Simulation summary

[MACE-MPA-0 (machine-learned potential)] Ni-Al compound Ni₂Al (Cmc2₁): lowest optical phonon at the zone centre (negative if imaginary) = 87.50 cm⁻¹
[GFN1-xTB (tight binding)] tin germanide (SnGe₃) (Imm2): volume = 26.1 Å³ per atom
[DFT-PBEsol] rubidium lithium aluminum chloride (Rb₂LiAlCl₆) (Fm3̄m): bulk modulus = 27 GPa
[DFT-PBEsol] D1a WNi₄, +1% uniaxial strain parallel to [100]: volume = 11.3 Å³ per atom; vs measured: unstrained WNi4 (I4/m): volume 11.67 Å³/atom (diffraction)
[DFT-HSE06] Ni-Cu-In compound NiCu₃In₂ (P3̄m1), +1.2% isotropic strain within the (101̄0) plane: volume = 14.8 Å³ per atom
[DFT-PBEsol] Na2Ga2OSe3 (C2), +0.5% uniaxial strain along [010] (remark: without LO-TO splitting): highest zone-center phonon = 603 cm⁻¹
[LC-ωPBE] BaAu2PbTe4 (I222) (remark: doubtful: the cell isn't fully relaxed): volume = 34.7 Å³ per atom
[DFT-r2SCAN] potassium hafnium oxide (KHfO₃) (C2/m): static dielectric constant = 11.0
[SevenNet-0 (machine-learned potential)] titanium niobium carbide (TiNbC₂) (R3m): shear modulus (Hill average) = 113.7 GPa, Young's modulus (Hill average) = 298.1 GPa, elastic constant C11 = 421.8 GPa, elastic constant C12 = 173.1 GPa, elastic constant C13 = 176.3 GPa, elastic constant C33 = 468.3 GPa
[DFT-PBEsol] magnesium zinc oxide (MgZnO₂) (P4/mmm), at p = 10 GPa: lowest optical phonon at the zone centre (negative if imaginary) = 191.8 cm⁻¹, mean lattice thermal conductivity at 300 K = 29.53 W/(m K), lattice thermal conductivity across the c axis at 300 K = 29.90 W/(m K), lattice thermal conductivity along the c axis at 300 K = 28.79 W/(m K), mean lattice thermal conductivity at 300 K with a single isotope of each element = 30.73 W/(m K)
[DFT-HSE06] strontium tin sulfide (SrSnS₃) (Pnma): calculated smallest direct gap = 1.514 eV
[DFT (LDA)] Zr2PdAl3 (R-3m): density of states within about 0.2 eV of the Fermi level = 1.008 states/eV per atom
[MS-B86bl] RaSrSTe (R3m), +1% uniaxial strain parallel to [0001]: volume = 37.7 Å³ per atom
[DFT-r2SCAN] rhodium aluminum silicide (Rh₂AlSi₂) (P3̄m1): volume = 14.4 Å³ per atom
[TPSS] Ge2Sn (I-4m2): calculated band gap = 0.00 eV
[PET-OMat-S (machine-learned potential)] Al4BNAs4 (R3m): elastic constant C44 = 37.58 GPa, Poisson's ratio (Hill average) = 0.291, Vickers hardness (empirical estimate) = 6.093 GPa, longitudinal speed of sound in a polycrystal = 5.978 km/s, transverse speed of sound in a polycrystal = 3.247 km/s, elastic Debye temperature = 405.9 K